First-principles data

[r2SCAN] InGaAs2 [P3m1], -0.8% biaxial strain in the (0001) plane: lowest optical-branch frequency at the BZ center (negative for an imaginary mode) = 37.42 cm^-1
[MS2] L12 Ni₃Co [Pm-3m]: D(E) averaged from about 0.2 eV below to about 0.2 eV above EF = 0.580 states/eV per atom, average band velocity magnitude at EF = 4.276 10⁵ m/s, DOS spin polarization near EF = -50.83 %, maximum spin magnetic moment on a single atom = 1.795 μB; vs measured: Ni3Co (alloy, Fm-3m): ordered moment 1.9 μB (for Co, neutron diffuse scattering)
[PBE+U] orthorhombic W₄EuSi₂ [Pnnm]: E_f = 0.0 eV atom⁻¹
[PBEsol] GeO2 [C2/c], +1% biaxial strain in the (001) plane, other dimensions held (remark: doubtful): mh* (harmonic average over directions) = 5.865 m0
[PBE+D3(BJ)] tetragonal CuSe [P4/nmm], under biaxial strain of +2.4% in the (001) plane (remark: without LO-TO splitting): highest Γ-point phonon frequency = 235 cm^-1; vs measured: unstrained CuSe (hexagonal CuSe, P63/mmc): highest zone-centre phonon 262 cm⁻¹ (powder, micro-Raman spectroscopy)
[PET-OMAD-S (machine-learned potential)] RhAg3Sn4 [P2/m]: volume per atom = 21 Å³ per atom
[MACE-MPA-0 (machine-learned potential)] SnHfSi2O8 [Pmmm]: volume per atom = 10 Å³ per atom
[PBE] cubic Al₃GaN₄ [P-43m]: volume per atom = 11 Å³ per atom
[r2SCAN] Zn5S4Se [I-4m2], -1.2% biaxial strain in the (001) plane: volume per atom = 20 Å³ per atom
[PBE+D3(BJ)] monoclinic Al₂In₃Sb₅ [C2]: me* = 0.02 m0
[LDA] rhombohedral ReMoS₂Se₂ [R3m] (remark: doubtful: it includes the strain energy of another functional's geometry): E_f = -0.6 eV atom⁻¹
[PBE] Nb2CN [P3m1], -3% uniaxial strain along [1-100], other dimensions held: average nearest-neighbour interatomic distance = 2.015 Å, minimum distance from N to its nearest neighbors = 2.013 Å, first-shell N bond distance (max.) = 2.103 Å